IrPtGeSi (space group Pmn2_1, no. 31) by MACE-MPA-0 (machine-learned potential) => bulk modulus B 191 GPa
PbHfCs4Cl12 (space group R-3m, no. 166) by PET-OMat-S (machine-learned potential) => bulk modulus B 7 GPa
baddeleyite (ZrO2) by DFT (LDA) => bulk modulus B 165 GPa [lab value: bulk modulus = 159 GPa (powder, 298 K, synchrotron X-ray diffraction under hydrostatic pressure)]
NiCuBaP2 (space group I-4m2, no. 119) by MACE-MPA-0 (machine-learned potential) => bulk modulus B 72 GPa
Mo2Ta (space group Fmmm, no. 69) by PET-MAD-S 1.6 (machine-learned potential) => bulk modulus B 174 GPa
In2Ga2SSe3 (space group P3m1) by PET-MAD-S 1.6+D3(BJ) (machine-learned potential) => bulk modulus B 33 GPa
YYbAl2O6 (space group P-3m1) by DFT-PBEsol => bulk modulus B 191 GPa
Al4Sb3P (space group P-43m) by DFT-r2SCAN => bulk modulus B 63 GPa
B4 MgO by DFT-PBEsol => bulk modulus B 114 GPa [lab value: MgO (Fm-3m): bulk modulus = 159.9 GPa (isothermal, acoustic)]
HgPbTe2 (space group R-3m, no. 166) by PET-OMAD-S (machine-learned potential) => bulk modulus B 45 GPa
Co2ZnSe4 (space group Fd-3m, no. 227) by MACE-MPA-0 (machine-learned potential) => bulk modulus B 87 GPa
ω-Ti by spline MEAM (force field) => bulk modulus B 111 GPa [lab value: bulk modulus = 107 GPa (equation of state from high pressure-temperature diffraction)]
ordered CdSe0.5Te0.5 (space group P3m1, no. 156) by PET-MAD-S 1.6+D3(BJ) (machine-learned potential) => bulk modulus B 43 GPa
FeCoMn2 (space group P4/mmm, no. 123) by MEAM (force field) => bulk modulus B 166 GPa
ordered ZnS0.2Te0.8 (space group R3m, no. 160) by SevenNet-l3i5 (machine-learned potential) => bulk modulus B 48 GPa
MgZr2As3Cl (space group P4/mmm) by AM05 => bulk modulus B 87 GPa
TiSnPb2O6 (space group P4mm, no. 99) by DFT-PBE => bulk modulus B 71 GPa
chalcopyrite MgSiAs2 by WC => bulk modulus B 61 GPa
L21 GaMnNi2 by MACE-MPA-0 (machine-learned potential) => bulk modulus B 159 GPa [lab value: bulk modulus = 133 GPa]
GeSSe (space group P3m1, no. 156) by DFT (LDA) => bulk modulus B 41 GPa
HgGeNAs (space group P3m1, no. 156) by DFT-PBE => bulk modulus B 66 GPa
NbMoN2 (space group P-3m1) by PET-MAD-S 1.6 (machine-learned potential) => bulk modulus B 266 GPa
ScNiBi (space group F-43m), on the lattice of ScNiSb by MACE-MPA-0 (machine-learned potential) => bulk modulus B 137 GPa
NbSi3C2Ge2 (space group P3m1, no. 156) by MACE-MPA-0 (machine-learned potential) => bulk modulus B 130 GPa
wurtzite AlN (space group P63mc) by PET-OMAD-S (machine-learned potential) => bulk modulus B 193 GPa [lab value: bulk modulus = 202 GPa (wurtzite)]
Ta2LuAlO8 (space group P2, no. 3) by MACE-MPA-0 (machine-learned potential) => bulk modulus B 182 GPa
B2 ZrRu (space group Pm-3m) by DFT-PBEsol => bulk modulus B 199 GPa
WHfN2 (space group P3m1, no. 156) by PET-OMat-S (machine-learned potential) => bulk modulus B 205 GPa
Cs-I by PW91 => bulk modulus B 2 GPa [lab value: bulk modulus = 2 GPa (measurement temperature between 1 and 300 K)]
CdHgZnSe3 (space group Imm2) by PET-OMat-S (machine-learned potential) => bulk modulus B 47 GPa
InSc2YN4 (space group I4/mmm, no. 139) by PET-MAD-S 1.6 (machine-learned potential) => bulk modulus B 182 GPa
ordered ZnSe0.5Te0.5 (space group P3m1, no. 156) by PET-OMat-S (machine-learned potential) => bulk modulus B 47 GPa